DFT results

| Compound | Symmetry | Case | Theory | Remark | Result | experimental value |
|---|---|---|---|---|---|---|
| WMo₃Se₂Te₆ | No. 6 | - | PBE+D3(BJ) | - | lattice parameter a 6.220 angstrom; unit cell dimension b 3.425 angstrom; lattice parameter c 13.16 angstrom; density 8.283 g/cm3; avg. NN distance r_NN 2.661 angstrom; ∠(a, c) of the conventional cell 93.89 deg | - |
| SnSi₂CGe₂ | No. 156 | neutral Sn vacancy (V_{Sn}), 24-atom cell, from the pure elements | optB86b-vdW | doubtful: it includes the strain energy of another functional's geometry | energy of formation 3.7 eV | - |
| TiAlN₂ (112̄0) | No. 156 | 9.5 Å film | DFT (r2SCAN) | doubtful: it includes the strain energy of another functional's geometry | surface energy σ 1.7 J m⁻² | - |
| B1 zirconium(IV) carbide (001) | - | 18.8 Å film | DFT-PBEsol | doubtful: it includes the strain energy of another functional's geometry | surface energy σ 1.8 J m⁻² | ZrC (Fm-3m): mean surface energy = 0.9 J/m² |
| ordered Hg₀.₅Zn₀.₅S | No. 156 | - | DFT-PBEsol | - | direction-averaged hole mass m_h (harmonic mean) 0.171 m_e; isotropic shear modulus μ (Hill approximation) 22.34 GPa; E_Hill 60.27 GPa; single-crystal elastic constant C11 91.03 GPa; single-crystal elastic constant C12 50.78 GPa | - |
| ordered Hf₀.₂₅Zr₀.₇₅N | No. 166 | - | DFT-PBEsol | - | electronic DOS in a window of about ±0.4 eV centered on the Fermi energy 0.304 states/eV per atom | - |
| aluminium arsenide | - | - | MACE-MPA-0 (machine-learned potential) | - | volume per atom 23 Å3/atom | volume = 22.67 Å³/atom (diffraction) |
| Al3BAs4 | R3m | (11-20) surface, 9.6 Å film | DFT-PBE | - | ionization potential 4.8 eV | - |
| hcp Re | P63/mmc | (0001) surface, 11.1 Å film | SevenNet-l3i5 (machine-learned potential) | - | surface energy σ 2.3 J m⁻² | - |
| RhAl₃ (110) | No. 123 | 4.0 Å film | DFT-PBEsol | - | electronic DOS in a window of about ±0.2 eV centered on the Fermi energy 0.570 states/eV per atom | - |
| LaI3 | R-3 | - | PET-MAD-S 1.6+D3(BJ) (machine-learned potential) | - | volume per atom 48 Å3/atom | - |
| SnBiSbTe₄ | No. 160 | sheet, 1 layer | DFT-PBE | doubtful | ionization potential 4.9 eV | - |
| AuTl₂ (101) | No. 140 | 4.5 Å film | DFT-PBE | doubtful | electronic DOS in a window of about ±0.2 eV centered on the Fermi energy 0.502 states/eV per atom | - |
| Sn₄S₅Te₂Se | No. 6 | - | PBE+D3(BJ) | - | electronic DOS in a window of about ±0.4 eV centered on the Fermi energy 0.202 states/eV per atom; enthalpy of mixing ΔH_mix from the Pm end members Sn₄S₅Se₃ and Sn₄S₅Te₃ 4.926 meV per atom | - |
| K₂PtS₂ (010) | No. 71 | 13.7 Å film | DFT-PBE | - | ionization potential 4.0 eV | - |
| LaYNb₂O₈ | No. 5 | Ta on the Nb site (Ta_{Nb}) (site 2 of 2), 1 in 4 | BLYP+U | - | computed largest energy gap near the Fermi level 3.635 eV; computed gap between the highest occupied and lowest unoccupied levels 3.635 eV | - |
| Hf₂Al₃ (100) | No. 43 | 4.7 Å film | DFT (r2SCAN) | - | avg. NN distance r_NN 2.804 angstrom; slab thickness d between the centres of the outermost atoms 3.281 angstrom; minimum interatomic distance 2.778 angstrom | - |
| FeGa2F9 | P-3m1 | - | LDA+U | - | largest local spin magnetic moment μ_spin 4.261 μ_B | - |
| AlB2-type titanium diboride (112̄0) | No. 191 | 6.0 Å film | DFT (r2SCAN) | - | E_vac − E_F 4.7 eV | TiB2 (P6/mmm): work function = 4.08 eV (extrapolated to 0 K from linear high-temperature dependence) |
| Mg₂SnGeN₄ | No. 7 | - | HSEsol | - | computed bandgap energy 2.8 eV | - |
| quadruple perovskite SrCu₃Sn₄O₁₂ | - | Ag on the Cu site (Ag_{Cu}), 1 in 6 | DFT-PBE | doubtful: the cell isn't fully relaxed | computed largest energy gap near the Fermi level 0.459 eV; computed gap between the highest occupied and lowest unoccupied levels 0.000 eV | - |
| ordered Pt₂Si₀.₇₅Ge₀.₂₅ | No. 139 | - | PET-OMat-S (machine-learned potential) | - | volume per atom 16 Å3/atom | - |
| Fe₂CoNi₃B₆ | No. 38 | Cu on the Ni site (Cu_{Ni}) (site 2 of 2), 1 in 6 | DFT-PBEsol | - | lattice parameter a 2.991 angstrom; unit cell dimension b 8.604 angstrom; lattice parameter c 7.282 angstrom; doped-site bond distance d_avg, averaged over the 7 nearest neighbours 2.168 angstrom; relative change in volume per atom 0.791 % | - |
| BN | - | C substituting for N in a sheet, 1 in 16 | vdW-DF-C09 | - | net magnetic moment of the simulation cell (spin only) 1 μ_B; largest local spin magnetic moment μ_spin 0.446 μ_B | - |
| Ag₂MnSiO₄ | No. 164 | Pb on the Ag site (Pb_{Ag}), under +3% of biaxial strain in the (0001) plane (on the ordered crystal's own axes), 25% Pb | DFT-PBEsol | - | lattice parameter a 2.845 angstrom; lattice parameter c 16.16 angstrom; doped-site bond distance d_avg, averaged over the 8 nearest neighbours 2.956 angstrom; relative change in volume per atom 1.997 % | - |
| LaPtGe (110) | No. 109 | 7.6 Å film | r²SCAN+rVV10 | - | E_vac − E_F 3.6 eV | - |
| Cd₄SnSiO₈ | No. 216 | - | PBE+D3(BJ) | doubtful: it includes the strain energy of another functional's geometry | enthalpy of mixing ΔH_mix from the Fd3̄m end members Cd₂SnO₄ and Cd₂SiO₄ 13.89 meV per atom | - |
| In₂AlN₃ | No. 156 | neutral Al vacancy (V_{Al}), 24-atom cell, from the pure elements | MACE-MPA-0 (machine-learned potential) | - | energy of formation 7.8 eV | - |
| Sn2GeSe6 | P-31m | - | PET-OMAD-S+D3(BJ) (machine-learned potential) | - | compression modulus 46 GPa | - |
| CoFe (110) | No. 221 | 5.9 Å film | DFT-PBE | - | electronic DOS in a window of about ±0.2 eV centered on the Fermi energy 0.707 states/eV per atom; spin polarisation in the vicinity of the Fermi level -60.30 %; largest local spin magnetic moment μ_spin 2.843 μ_B | - |
| cerium nickel borocarbide (100) | No. 139 | 5.4 Å film | DFT-PBEsol | doubtful | electronic DOS in a window of about ±0.2 eV centered on the Fermi energy 1.404 states/eV per atom | - |
| ferroelectric lithium metaniobate (112̄0) | - | 10.3 Å film | DFT-PBEsol | - | surface energy σ 1.1 J m⁻² | - |